Calculated properties

SnGe (C2/m, monoclinic) by GFN1-xTB (tight binding) -> volume 28 Å³/atom
Cd2SnO4 (Pbam) by MACE-MPA-0 (machine-learned potential) -> volume 13 Å³/atom [lab value: volume = 12.51 Å³/atom (diffraction)]
ZrRuAl2 (F-43m) by PBEsol -> volume 16 Å³/atom
PtTe (P42/mmc, tetragonal) by rev-vdW-DF2 -> volume 27 Å³/atom [lab value: PtTe (P63/mmc): volume = 19.93 Å³/atom (diffraction)]
BaLa2Ag (P4mm, tetragonal) by PET-MAD-S 1.6 (machine-learned potential) -> volume 36 Å³/atom
EuAgSF (P4/nmm) by HSE06 -> volume 19 Å³/atom
CaRuN (P42/mmc, tetragonal) by r2SCAN+SOC -> volume 16 Å³/atom
TaRuAs (F-43m) by LAK -> volume 18 Å³/atom
BaAuIn2Si (I4mm, tetragonal) by MS2 -> volume 25 Å³/atom
Ga2SeS (R3m, rhombohedral), -0.5% uniaxial strain along [1-100] by rVV10 -> volume 24 Å³/atom
Ba2LaS3 (P-3m1) by r2SCAN -> volume 30 Å³/atom
Mg5Se2Te3 (I-4m2, tetragonal) by r2SCAN -> volume 31 Å³/atom
Zn3IrAu2 (P4/mmm, tetragonal) by PBEsol -> volume 15 Å³/atom
Rb2AuCl (R-3m, rhombohedral) by GAM -> volume 41 Å³/atom
MgCu2InGaS5 (Cm, monoclinic) by PET-OMat-S (machine-learned potential) -> volume 21 Å³/atom
CsCl2 (C2/m, monoclinic) by PET-OMAD-S (machine-learned potential) -> volume 37 Å³/atom